{"formula": "ordered SnSe0.5Te0.5", "sg": "R-3m, rhombohedral", "case": "(11-20) surface plane, 4.3 Å film", "xc": "HSEsol", "calculated band gap E_g [eV]": 1.6}
{"formula": "ordered Hf0.75Zr0.25O2", "sg": "P-4m2, tetragonal", "case": "neutral hafnium vacancy (site 1 of 2), 48-atom cell", "xc": "DFT (PBE)", "mean outward relaxation of the nearest neighbours around the defect [angstrom]": 0.119, "maximum host-atom displacement [angstrom]": 0.187}
{"formula": "ThSiO4", "case": "(110) film, about 13 Å thick, with Se for the outermost O", "xc": "DFT (PBEsol)", "calculated band gap E_g [eV]": 1.6}
{"formula": "C2 Si1 Ta1", "sg": "P63mc, hexagonal", "case": "substitutional indium impurity at the silicon site, 1 in 8", "xc": "PET-MAD-S 1.6 (machine-learned potential)", "substitution energy [eV]": 1.9}
{"formula": "ordered Hf0.25Zr0.75O2", "sg": "P-4m2, tetragonal", "case": "neutral hafnium vacancy, 48-atom cell, from the pure elements", "xc": "MACE-MPA-0+D3(BJ) (machine-learned potential)", "formation energy E_f [eV]": 16.1}
{"formula": "β-RuP4", "sg": "P-1, triclinic", "case": "(010) surface plane, 13.2 Å film", "xc": "DFT (PBE)", "valence band maximum below the vacuum level [eV]": 5.2}
{"formula": "TiO2-B", "case": "(100) surface plane, 11.7 Å film", "measured": "TiO2 (anatase, I41/amd): ionisation energy = 7.3 eV (valence band maximum relative to vacuum)", "xc": "HSEsol", "valence band maximum below the vacuum level [eV]": 8.6}
{"formula": "NiS", "sg": "P42/mmc", "case": "neutral S vacancy, 32-atom cell", "xc": "DFT (PBE)", "calculated HOMO-LUMO energy gap ΔE_HL [eV]": 0.000}
{"formula": "SnSb2Te4", "sg": "R-3m", "case": "sheet, 2 layers", "xc": "DFT (LDA)", "electron affinity χ [eV]": 4.5}
{"formula": "PdSeS", "sg": "P21/c", "case": "Ir substituting for Pd (site 2 of 2), 12.5% Ir", "xc": "DFT (PBEsol)", "unit cell dimension a [angstrom]": 5.847, "b-axis lattice constant [angstrom]": 5.757, "lattice parameter c [angstrom]": 6.548, "mean dopant-site bond length (CN = 4) [angstrom]": 2.400, "change in average atomic volume [%]": -7.303}
{"formula": "Bi1 F6 K1", "sg": "P42/mcm, tetragonal", "case": "substitutional antimony impurity at the bismuth site, 1 in 4", "xc": "DFT (PBEsol)", "unit cell dimension a [angstrom]": 5.365, "lattice parameter c [angstrom]": 9.803, "mean dopant-site bond length (CN = 6) [angstrom]": 1.909, "change in average atomic volume [%]": -1.178}
{"formula": "ordered In0.5Ga0.5P0.5As0.5", "sg": "Cm, monoclinic", "case": "(010) surface plane, 10.3 Å film", "xc": "DFT (r2SCAN)", "surface energy [J/m2]": 0.6}
{"formula": "Cu1 Li1 O2", "sg": "C2/m, monoclinic", "case": "(100) surface plane, 12.5 Å film", "xc": "WC", "valence band maximum below the vacuum level [eV]": 5.9}
{"formula": "HfNBr", "sg": "Pmmn", "case": "sheet, 1 layer", "xc": "optB88-vdW", "valence band maximum below the vacuum level [eV]": 6.5}
{"formula": "wurtzite InN", "sg": "P63mc, hexagonal", "case": "(10-10) surface plane, 9.3 Å film", "measured": "bulk InN (P63mc): band gap = 0.7 eV (photoluminescence)", "xc": "RPBE", "calculated band gap E_g [eV]": 0.5}
{"formula": "Pb4HfZrTi2O12", "sg": "Imm2", "xc": "DFT (r2SCAN)", "remark": "doubtful: it includes the strain energy of another functional's geometry", "ΔE_mix vs. Amm2 Pb2ZrTiO6 and Amm2 Pb2HfTiO6 [meV atom⁻¹]": 0.108}
{"formula": "ordered Zr0.5Ti0.5O2", "sg": "C2/m, monoclinic", "case": "(100) surface plane, 6.1 Å film", "measured": "bulk Zr0.5Ti0.5O2 (alloy, Pbcn): band gap = 3.65 eV (diffuse reflectance at room temperature)", "xc": "DFT (PBE)", "calculated direct band gap [eV]": 3.646}
{"formula": "ordered PbSe0.5S0.5", "sg": "P4/mmm, tetragonal", "case": "(110) surface plane, 6.1 Å film", "xc": "DFT (PBE)", "surface energy [J/m2]": 0.1}
{"formula": "GaAl5As6", "sg": "C2/m", "case": "(100) surface, 20.0 Å film", "xc": "DFT (PBE)", "mean NN distance [angstrom]": 2.606, "z_max − z_min of the slab's atomic positions [angstrom]": 18.70, "shortest interatomic distance d_min [angstrom]": 2.510}
{"formula": "Ag1 Au1 Hg1 Si1 Te4", "sg": "I-4, tetragonal", "xc": "DFT (r2SCAN)", "volume per atom [Å3/atom]": 31}
{"formula": "hcp Pd", "sg": "P63/mmc", "case": "(10-10) surface, 9.4 Å film", "measured": "Pd (fcc, Fm-3m): mean surface energy = 2.1 J/m²", "xc": "SevenNet-l3i5 (machine-learned potential)", "surface energy [J/m2]": 1.0}
{"formula": "Cr1 O3", "sg": "Ama2, orthorhombic", "case": "substitutional chlorine impurity at the oxygen site (site 2 of 3), 1 in 24", "xc": "PBE+D3(BJ)", "M_tot per cell [Bohr magnetons]": 1.003, "max. atomic spin moment m_s [Bohr magnetons]": 0.887}
{"formula": "stishovite (SiO2)", "sg": "P42/mnm, tetragonal", "case": "(001) surface plane, 8.1 Å film", "measured": "SiO2 (phase not stated): electron affinity = 0.9 eV", "xc": "DFT (r2SCAN)", "electron affinity χ [eV]": 3.9}
{"formula": "fluorite-type LuH2", "case": "(111) surface plane, 11.6 Å film", "xc": "PET-OMat-S (machine-learned potential)", "surface energy [J/m2]": 0.9}
{"formula": "Nb", "sg": "Im-3m, cubic", "case": "(001) surface plane, 6.6 Å film", "measured": "Nb (Im-3m): mean surface energy = 2.1 J/m² (high temperature, printed temperature unit doubtful)", "xc": "DFT (PBE)", "surface energy [J/m2]": 2.6}
{"formula": "ZrMoS4", "sg": "P-6m2", "xc": "PBE+D3(BJ)", "unit cell dimension a [angstrom]": 3.335, "lattice parameter c [angstrom]": 12.00}
{"formula": "body-centered cubic V", "case": "(110) surface plane, 16.7 Å film", "measured": "V (Im-3m): work function = 4.3 eV", "xc": "DFT (r2SCAN)", "E_vac − E_F [eV]": 4.9}
{"formula": "HfZrC2", "sg": "P-6m2", "case": "(11-20) surface, 5.0 Å film", "xc": "PW91", "E_vac − E_F [eV]": 3.0}
{"formula": "cubic LiZnSb", "case": "substitutional tin impurity at the antimony site, 1 in 8", "xc": "DFT (r2SCAN)", "calculated largest gap near E_F [eV]": 0.937, "calculated HOMO-LUMO energy gap ΔE_HL [eV]": 0.000}
{"formula": "HfTaO4", "sg": "R-3m", "case": "(11-20) surface, 7.1 Å film", "xc": "DFT (PBE)", "DOS within ~0.2 eV of E_F [states/eV per atom]": 0.396}
{"formula": "NiCuAl2", "sg": "Imm2", "xc": "PET-OMat-S (machine-learned potential)", "volume per atom [Å3/atom]": 13}
{"formula": "ordered Cd0.5Hg0.5S0.5Te0.5", "sg": "P3m1, trigonal", "xc": "Stillinger-Weber (force field)", "volume per atom [Å3/atom]": 29}